At the EAM (force field) level, Ag1 Al8 Ti2 [P4/mmm] shows a bulk modulus of 72 GPa.
According to PET-OMat-S (machine-learned potential), YTiPt [P4/nmm] has an energy of formation of -0.84 eV/atom.
According to PBEsol, In3Ga2AlP6 [Pmm2] has a volume of 22.7 Å³/atom.
At the vdW-DF2 level, O1 Ti1 [P-6m2] shows a volume of 10.4 Å³/atom. When O1 Ti1 (Fm-3m) is measured, the volume is 9.89 Å³/atom (diffraction).
At the HSE06@PBE level, Na1 P1 Sr1 [P-62m] shows a computed band gap of 2.14 eV.
According to r²SCAN, Cd1 Ga2 Pt2 [P-3m1] (remark: without LO-TO splitting) has a top optical phonon of 217 cm-1.
According to MS1, As1 Co2 S2 Sb1 [P21] (+2% uniaxial strain along [001]) has a volume of 15.7 Å³/atom.
According to PET-OMAD-S (machine-learned potential), In1 Sb3 Ti2 [P-4m2] has a shear modulus (Hill average) of 55.17 GPa, a Young's modulus (Hill average) of 138.2 GPa, an elastic constant C11 of 149.1 GPa, an elastic constant C12 of 83.24 GPa, an elastic constant C13 of 48.03 GPa and an elastic constant C33 of 182.4 GPa.
According to LDA, Bi1 Hg1 La1 O1 [P4/nmm] has a volume of 22.9 Å³/atom.
At the WC level, Ca3 O4 Pt1 [I4/mmm] (remark: doubtful: it includes the strain energy of another functional's geometry) shows an energy of formation of -2.27 eV/atom.
At the HSE06 level, ordered Ba0.5Ca1.5Zn [P4mm] shows a volume of 34.1 Å³/atom.
At the PET-MAD-S 1.6 (machine-learned potential) level, ordered Sn0.2Si0.4Ge0.4 [Cm] shows a volume of 23.9 Å³/atom.
At the r²SCAN level, ordered Cs0.25Rb0.75NaSe0.5Te0.5 [I4mm] shows a highest zone-centre vibration of the computed cell of 205.2 cm⁻¹ and an energy of mixing from Rb2Na2SeTe and Cs2Na2SeTe in the P4mm structure of 1.024 meV/atom.
At the LDA+SOC level, cubic CdS [F-43m] (+1% uniaxial strain along [110]) shows a computed band gap of 0.79 eV. Measurements on unstrained CdS (zincblende, F-43m) find a band gap of 2.4 eV (300 K, direct).
According to DD-RSH-CAM, Pb1 S4 Sr3 [P4/mmm] has a computed smallest direct gap of 2.275 eV.
At the PBEsol level, Sr2Pd [Fm-3m] (remark: without LO-TO splitting) shows a top optical phonon of 130 cm-1.
At the HLE17 level, Ag1 O4 P1 Sr1 [I-4] shows a computed smallest direct gap of 4.542 eV.
At the r²SCAN level, Pt4AlGa3Ge4 [P-43m] shows an energy of formation of -0.54 eV/atom.
At the LDA level, stannite Cu2CdGeTe4 (at 2 GPa) shows a lowest optical phonon at the zone centre (negative if imaginary) of 40.80 cm⁻¹.
At the MS2 level, alpha-NaFeO2-type SrHfN2 [R-3m] shows a volume of 14.1 Å³/atom.
According to LDA+U, gamma-Ni2SiO4 has a net moment of 0.57 μB/atom.
According to HSE06, ordered Cs0.25Rb0.75HSe [P1] (-3% uniaxial strain along [100], other dimensions held) has a computed smallest direct gap of 3.668 eV.
According to GFN1-xTB (tight binding), rock-salt GaN [Fm-3m] (-3% biaxial strain in the (111) plane, other dimensions held) has a lowest optical phonon at the zone centre (negative if imaginary) of 155.5 cm⁻¹.
At the LDA level, Ba1 Pd1 Zn2 [R-3m] shows an energy of formation of -0.41 eV/atom.
According to AM05, Mo3 Sn1 [P4/mmm] has a lowest optical phonon at the zone centre (negative if imaginary) of -64.52 cm⁻¹.
At the SCAN level, ordered TaW0.5Mo0.5N2 [P3m1] (remark: doubtful: it includes the strain energy of another functional's geometry) shows an energy of formation of -0.73 eV/atom.
According to rev-vdW-DF2, Ag3 Zn1 [Pm-3m] has an energy of formation of -0.03 eV/atom.
According to LDA (VWN), O1-NiO2 [P-3m1] has a computed smallest direct gap of 1.165 eV.
At the PBEsol level, Nb1 O4 Tl1 [Pnc2] shows an energy of formation of -1.87 eV/atom.
At the HSE06 level, Cs2 Se4 Tl1 V1 [I-42m] (-2.25% uniaxial strain along [110]) shows a lattice constant a of 8.659 Å, a lattice constant c of 7.832 Å, a density of 4.738 g/cm³, a mean distance to the nearest neighbour of 2.704 Å, a shortest distance from Se to its first shell of neighbours of 2.268 Å and a longest distance from Se to its first shell of neighbours of 2.277 Å.
At the PBEsol level, Pb4Mg3Se2Te5 [R3m] (remark: without LO-TO splitting) shows a top optical phonon of 271 cm-1.
At the PBEsol level, Ca2 F6 Zn1 [P-3m1] shows a bulk modulus of 96 GPa.